Ga2Al3As4Sb [R3m, rhombohedral], (11-20) face, 6.1 Å thick; GGA-PBEsol; avg. NN distance r_NN 2.464 Å; separation of the film's two opposite outermost atomic planes 4.934 Å; shortest interatomic distance d_min 2.427 Å
Ba2ZnO3 [C2/c, monoclinic], (001) face, 18.7 Å thick; HSE06@PBE; IP 5.35 eV
AuSn2 [Pbca]; GGA-PBE; E_form -0.14 eV per atom [lab value: formation enthalpy -10.14 kcal/mol (298.15 K)]
GaAl2PAs2 [Cm], neutral Al vacancy (next to 2 As and 2 P), 36-atom cell; PBEsol0 (remark: doubtful: the moment doesn't fit the electron count, so bands are partly filled on this k-mesh); calculated max. energy gap near E_F 1.205 eV; calculated electronic gap between occupied and empty levels 0.000 eV; total spin magnetic moment of the cell 1.5 Bohr magnetons; largest atomic spin magnetic moment 0.265 Bohr magnetons
RuNiAgAl2 [I4mm, tetragonal], (110) face, 4.2 Å thick; GGA-PBE; work function Φ 4.72 eV
LuCu5 [F-43m, cubic]; rev-vdW-DF2; D(E) averaged from about 0.4 eV below to about 0.4 eV above E_F 0.476 states/eV per atom
Hf3Zr2TiN6 [C2/m, monoclinic], (100) face, 14.2 Å thick; GGA-PBE; work function Φ 3.07 eV
RuFe2Ni [P4/mmm], (110) surface, 8.4 Å film; PW91 (remark: doubtful: the cells may differ in a second way, such as a distortion that only some of them made, so their differences needn't come from the stated change); D(E) averaged from about 0.2 eV below to about 0.2 eV above E_F 1.336 states/eV per atom; spin polarization near E_F -10.44 %; largest atomic spin magnetic moment 2.696 Bohr magnetons
4H-stannic sulfide, 2D sheet, thickness of 3 layers; LDA; calculated direct band gap 1.392 eV [lab value: bulk SnS2 (CdI2 type, P-3m1): smallest direct gap 2.88 eV (single crystal, forbidden direct transitions, optical absorption)]
In2GaAlSbAs3 [Pmm2, orthorhombic]; LDA; E_form -0.23 eV per atom
Li4SrS2Br2 [P4/mmm, tetragonal], point defect Hg_Li, substituted fraction x = 1/16; GGA-PBE; substitution energy 2.76 eV
sodium monosulfide (Na2S) [Pnma, orthorhombic], (010) face, 8.6 Å thick; GGA-PBEsol; calculated direct band gap 1.882 eV
beta-moly disilicide [P6_222, hexagonal], (0001) face, 4.4 Å thick; GGA-PBEsol; work function Φ 4.32 eV [lab value: MoSi2 (I4/mmm): work function 4.73 eV]
orthorhombic CuS [Cmcm]; GGA-PBE; unit-cell parameter a 3.774 Å; unit-cell edge length b 6.642 Å; lattice parameter c 16.41 Å; density ρ 4.632 g cm⁻³; avg. NN distance r_NN 2.203 Å; shortest interatomic distance d_min 2.120 Å [lab value: a = 3.763, b = 6.568, c = 16.225 Å (8 K, diffraction, on the paper's own axes); CuS (P63/mmc): density 4.64 g/cm³ (298 K)]
InBi [F-43m], (110) surface, 14.5 Å film; GGA-PBEsol (remark: doubtful); D(E) averaged from about 0.2 eV below to about 0.2 eV above E_F 0.058 states/eV per atom
vanadium trichloride (VCl3), 2D sheet; SevenNet-l3i5 (machine-learned potential); mean in-plane stiffness (2D Young's modulus) 20.39 N/m
rock-salt tantalum(IV) carbide [Fm-3m, cubic], (110) face, 15.7 Å thick; revPBE; work function Φ 3.92 eV [lab value: TaC (Fm-3m): work function 3.7 eV (approximate, in vacuum)]
Al4P3As [Amm2, orthorhombic], point defect S_P (site 2 of 2), substituted fraction x = 1/18; r²SCAN; calculated max. energy gap near E_F 1.601 eV; calculated electronic gap between occupied and empty levels 0.000 eV
Al8AsP7 [P3m1, trigonal]; GGA-PBEsol; cell volume per atom 20.8 Å^3/atom
CoPtSi2 [Pmc21], In substituting for Si (next to 4 Co, 2 Pt and 2 Si), 25% In; GGA-PBEsol; D(E) averaged from about 0.4 eV below to about 0.4 eV above E_F 0.499 states/eV per atom
Ga3Al2PSb2As2 [Cm, monoclinic]; GGA-PBEsol; E_form -0.26 eV per atom
B2 PdAl, (110) face, 8.6 Å thick; SevenNet-0 (machine-learned potential); surface formation energy 0.99 J m-2
AgCuAl [Imm2, orthorhombic]; PET-MAD-S 1.6 (machine-learned potential) (remark: doubtful); E_form -0.08 eV per atom
CsHgF3 [P4/mmm, tetragonal], point defect H_i⁰, 30-atom supercell at +2% equibiaxial strain parallel to (001), pure elements as reservoirs; GGA-PBEsol (remark: doubtful: it includes the strain energy of another functional's geometry); defect formation energy 2.41 eV
Al5Cu2Ni3 [C2/m]; r²SCAN; D(E) averaged from about 0.4 eV below to about 0.4 eV above E_F 0.327 states/eV per atom
Ga2Al2N3As [P3m1, trigonal], point defect Zn_Ga (4-fold site), substituted fraction x = 1/8; MACE-MPA-0 (machine-learned potential); substitution energy 0.02 eV
CuPt-ordered Ga2PAs, (11-20) face, 6.0 Å thick; RPBE; calculated direct band gap 0.688 eV [lab value: GaP0.5As0.5 (alloy, F-43m): smallest direct gap 2.04 eV (polycrystal, 1e+17 carriers per cm³, 300 K, electroreflectance)]
BiSbS3 [Pnma, orthorhombic], 2D sheet, 1L; PBE+D3(BJ); avg. NN distance r_NN 2.591 Å; vertical distance between the top and bottom atoms 6.211 Å; unit-cell parameter a 3.912 Å; unit-cell edge length b 9.152 Å
PaSO [F-43m, cubic], point defect As_S, substituted fraction x = 1/8; r²SCAN; unit-cell parameter a 6.069 Å; mean distance between the dopant and its 4 nearest neighbours 2.737 Å; relative change in volume per atom 2.090 %
Zr2NiP [P21/m], (010) surface, 5.5 Å film; GGA-PBE; surface formation energy 1.97 J m-2
SnGe5S3Se3, sheet; GGA-PBEsol (remark: doubtful: the k-points may have missed a band edge, or a crossing of bands); E_vac − E_CBM 3.39 eV
rhombohedral lithium metaniobate [R3c, rhombohedral], point defect Cl_O, substituted fraction x = 1/24; r²SCAN; unit-cell parameter a 5.188 Å; lattice parameter c 14.07 Å; mean distance between the dopant and its 4 nearest neighbours 2.412 Å; relative change in volume per atom 3.973 %